PET-OMat-S (machine-learned potential) run on trigonal Sc4Ga3BN8 in P3m1 finished: heat of formation = -0.95 eV/atom
r²SCAN run on tetragonal Bi2O2Se in I4/mmm, +0.75% shear, axes [001] and [100] (remark: doubtful) finished: directionally averaged hole effective mass (harmonic mean) = 0.513 mₑ; vs expt.: unstrained Bi2O2Se (I4/mmm): hole mass = 0.3 m_e (single crystal, transverse, ARPES)
MN15 run on tetragonal LaBaS2F in P4/nmm, lattice parameters set to BaLaSe2F values finished: calculated bandgap energy = 2.96 eV
SevenNet-0 (machine-learned potential) run on trigonal BeCaPH in P3m1 finished: G_VRH = 41.45 GPa, isotropic Young's modulus in the Voigt–Reuss–Hill (VRH) scheme = 103.8 GPa, elastic stiffness c11 = 148.2 GPa, elastic stiffness c12 = 54.37 GPa, elastic stiffness c13 = 34.31 GPa, elastic stiffness c33 = 103.3 GPa
MS0 run on rhombohedral Ga5In2P7 in R3m (remark: doubtful: it includes the strain energy of another functional's geometry) finished: heat of formation = -0.35 eV/atom
r²SCAN run on tetragonal Mo2W2RuTa in I4/mmm finished: V/N = 15.8 Å³ per atom
r²SCAN run on tetragonal Cd2OSe in P4/nmm, lattice parameters set to Ca2OSe values finished: density of states within about 0.2 eV of the Fermi energy = 0.189 states/eV per atom
LAK run on monoclinic C5H13Cl3N2Mg in P2_1 (remark: doubtful: it includes the strain energy of another functional's geometry) finished: heat of formation = -0.57 eV/atom
r²SCAN run on cubic Sn4Cu4Pt3NiSc4 in P-43m, (001) in-plane biaxial strain of +3% finished: crystallographic density D_x = 9.569 g cm⁻³, average nearest-neighbor distance = 2.769 Å, minimum distance from Sc to its nearest neighbors = 2.779 Å, largest Sc–ligand distance in the first coordination shell = 3.380 Å, out-of-plane strain ε_⊥ for the (001) orientation = -4.718 %
r²SCAN run on monoclinic HgNaTe in C2/m finished: average electron effective mass = 0.30 mₑ
r²SCAN+SOC run on orthorhombic TaCuLi2Se2S2 in Fmm2 finished: average electron effective mass = 0.58 mₑ
PET-MAD-S 1.6 (machine-learned potential) run on Sb3N5 in C2/c finished: G_VRH = 35.41 GPa, isotropic Young's modulus in the Voigt–Reuss–Hill (VRH) scheme = 90.19 GPa, ν_H = 0.274, longitudinal acoustic velocity (polycrystalline average) = 4.687 km/s, polycrystalline shear wave velocity = 2.617 km/s, Θ_D (elastic) = 334.2 K
HSE06 run on orthorhombic Zn8SeTe7 in Pmm2 finished: E_onset (α = 10 μm⁻¹) = 3.232 eV, R at 589 nm = 24.38 %, real refractive index (589 nm) = 2.951, real refractive index (193 nm) = 1.639
HSE06 run on triclinic Au3InO6 in P-1 finished: calculated bandgap energy = 2.48 eV
EAM (force field) run on orthorhombic CuCo2Zr3 in Cmmm finished: wavenumber of the lowest-lying optical phonon at the Brillouin zone centre (negative if imaginary) = 55.24 1/cm
LDA+U run on CrInF6 in R-3 finished: calculated bandgap energy = 2.66 eV
GGA-PBEsol run on tetragonal Pt5Co3 in P4/mmm finished: longitudinal acoustic velocity (polycrystalline average) = 4.863 km/s, polycrystalline shear wave velocity = 2.583 km/s, Θ_D (elastic) = 361.0 K
r²SCAN run on tetragonal Ga2Al in I4/mmm finished: V/N = 17.0 Å³ per atom
evGW0@r²SCAN run on C18H10Cl2O2S2 in P-1 finished: calculated direct band gap = 3.163 eV; vs expt.: optical gap = 2.08 eV (295 K, optical spectroscopy)
rSCAN run on monoclinic TiZrTe4 in P2/m, -2% uniaxial deformation along [001] (remark: doubtful) finished: density of states within about 0.2 eV of the Fermi energy = 0.307 states/eV per atom
LDA run on orthorhombic CuLi7 in Cmmm, +1.5% shear, axes [010] and [100] finished: density of states within about 0.2 eV of the Fermi energy = 0.394 states/eV per atom, E_strained − E_unstrained = 0.198 meV per atom, shear stress σ_s = 0.276 GPa
PBEsol+SOC run on SmMn2Sn2 in I4/mmm, on the lattice of SmMn2Ge2 finished: calculated bandgap energy = 0.00 eV
WC run on Ba6ScPbO2 in P4/mmm, P4/mmm order with 33% unlike pairs finished: density of states within about 0.4 eV of the Fermi energy = 1.057 states/eV per atom
SevenNet-l3i5 (machine-learned potential) run on orthorhombic MnSb in Cmcm finished: heat of formation = -0.04 eV/atom; vs expt.: MnSb (hexagonal, P63/mmc): formation enthalpy = -27.2 kJ/mol (298 K)